DFT results

tetragonal NiCo (P4/nmm, no. 129), 4 + 4 superlattice by DFT (PBEsol) -> mean atomic volume 10.4 Å³/atom
monoclinic InAlTi2N (P2/m, no. 10), 1 + 1 superlattice by r2SCAN meta-GGA -> mass density 5.417 g/cm3, average nearest-neighbor distance ⟨d_NN⟩ 2.345 Å, cell parameter a 5.262 Å, lattice constant b 3.054 Å, c lattice constant 9.766 Å, β angle of the conventional unit cell 100.7 degrees
Nb2IrPtSi2 (Pmc21), 1 + 1 superlattice by PET-OMat-S (machine-learned potential) -> elastic Debye temperature θ_D 402.1 K
tetragonal SiGeO4 (I-4, no. 82), 1 + 1 superlattice by r²SCANh -> calculated band gap 6.50 eV
rhombohedral Hf2Mg (R-3m, no. 166) by DFT (PBEsol) -> elastic Debye temperature θ_D 278.3 K
C15 V2Zr (Fd-3m, no. 227) by DFT (PBEsol) -> N(E) within ~0.4 eV of E_F 1.803 states/eV per atom, G_VRH 13.51 GPa, polycrystalline Young's modulus (Hill) 39.37 GPa, stiffness matrix element C11 175.5 GPa, stiffness matrix element C12 139.1 GPa, stiffness matrix element C44 11.05 GPa [observed: Young's modulus = 54.5 GPa (resonant ultrasound spectroscopy)]
rhombohedral VGeO2 (R-3m, no. 166) by HSE06 hybrid DFT -> total magnetic moment per atom 0.49 μB per atom
ST12 germanium by HSE06 hybrid DFT -> calculated band gap 0.99 eV
monoclinic NiPdFe3Co (Pm, no. 6) by PET-OMat-S (machine-learned potential) -> G_VRH 62.30 GPa, polycrystalline Young's modulus (Hill) 163.0 GPa, maximum phonon frequency at Γ (simulation cell) 279.2 cm-1, ν_VRH 0.308, longitudinal sound speed in the polycrystalline material 5.027 km/s, speed of sound (shear waves, polycrystal) 2.645 km/s
hexagonal NiSrS3 (P63/mmc, no. 194) by HSE06 hybrid DFT -> mean atomic volume 20.4 Å³/atom
cubic Cu3Hf (Pm-3m, no. 221) by PET-OMat-S (machine-learned potential) -> mean atomic volume 14.7 Å³/atom
orthorhombic VNbC2 (Pmmn, no. 59), 2 + 2 superlattice by DFT (PBEsol) -> mean atomic volume 9.9 Å³/atom
orthorhombic BAl2PSb2 (Imm2, no. 44) by PET-OMat-S (machine-learned potential) -> G_VRH 36.62 GPa, polycrystalline Young's modulus (Hill) 92.91 GPa, maximum phonon frequency at Γ (simulation cell) 535.1 cm-1, ν_VRH 0.269, Vickers hardness H_V from an empirical formula 5.530 GPa, longitudinal sound speed in the polycrystalline material 5.295 km/s
cubic Ag3Pt (Pm-3m, no. 221) by r2SCAN meta-GGA -> formation enthalpy -0.02 eV/atom
tetragonal ZnMgO2 (P4/mmm, no. 123), 3 + 3 superlattice by rigid-ion Morse (force field) -> G_VRH 106.5 GPa, polycrystalline Young's modulus (Hill) 266.5 GPa, ν_VRH 0.251, longitudinal sound speed in the polycrystalline material 7.673 km/s, speed of sound (shear waves, polycrystal) 4.427 km/s, elastic Debye temperature θ_D 696.0 K
rhombohedral GaAlAg2O4 (R-3m, no. 166), 1 + 1 superlattice by r²SCAN+D3(BJ) -> mean atomic volume 11.4 Å³/atom
wurtzite zinc sulfide (P63mc, no. 186) by DFT-LDA -> direction-averaged hole mass m_h (harmonic mean) 0.412 m_0 [observed: hole mass = 0.49 m_e (in the basal plane, top)]
trigonal Cu2Ni2Sr2SiGe (P3m1, no. 156), 1 + 1 superlattice by PET-OMat-S (machine-learned potential) -> formation enthalpy -0.36 eV/atom
monoclinic Nb2AsP (Cm, no. 8) by DFT (PBEsol) -> mean atomic volume 16.3 Å³/atom
tetragonal SnTiS4 (P-4m2, no. 115), 2 + 2 superlattice by r2SCAN meta-GGA -> formation enthalpy -0.97 eV/atom
SnSiO4 (I-4m2) by DFT (PBEsol) -> bulk modulus B_0 187 GPa
Hf2CuPd (P21/m), 4 + 4 superlattice by MVS -> calculated band gap 0.00 eV
HfTaSi (Ima2) by r²SCAN+SOC -> N(E) within ~0.4 eV of E_F 0.491 states/eV per atom
GeBiSe (C2/m) by r²SCAN+D3(BJ) -> average distance between Bi and its 3 nearest neighbours 2.849 Å
hcp indium (P63/mmc, no. 194) by r2SCAN meta-GGA -> calculated band gap 0.00 eV [observed: In (phase not stated): band gap = 0 eV (a metal, no gap)]
monoclinic RuFeN4 (P2/m, no. 10), 1 + 1 superlattice by DFT-LDA -> N(E) within ~0.4 eV of E_F 0.637 states/eV per atom, maximum phonon frequency at Γ (simulation cell) 1078 cm-1
Heusler Co2MnSi by DFT (PBEsol) -> cell parameter a 5.560 Å, mass density 7.765 g/cm3, average nearest-neighbor distance ⟨d_NN⟩ 2.407 Å, average distance between Si and its 8 nearest neighbours 2.407 Å [observed: a = 5.654 Å (L2_1 Heusler)]
rhombohedral ZrSeHBr (R3m, no. 160) by r²SCAN+D3(BJ) -> direction-averaged hole mass m_h (harmonic mean) 0.741 m_0
AlB2-type zirconium diboride (P6/mmm, no. 191) by r2SCAN meta-GGA -> formation enthalpy -1.07 eV/atom [observed: formation enthalpy = -326.6 kJ/mol (AlB2 type (C32))]
NiPdB (P4/mbm), 1 + 1 superlattice by HSE06 hybrid DFT -> formation enthalpy -0.14 eV/atom
tetragonal InCu3 (I4/mmm, no. 139) by HSE06 hybrid DFT -> N(E) within ~0.4 eV of E_F 0.234 states/eV per atom
tetragonal FeAlCu2S4 (I-4, no. 82) by DFT (PBEsol) -> total magnetic moment per atom 0.54 μB per atom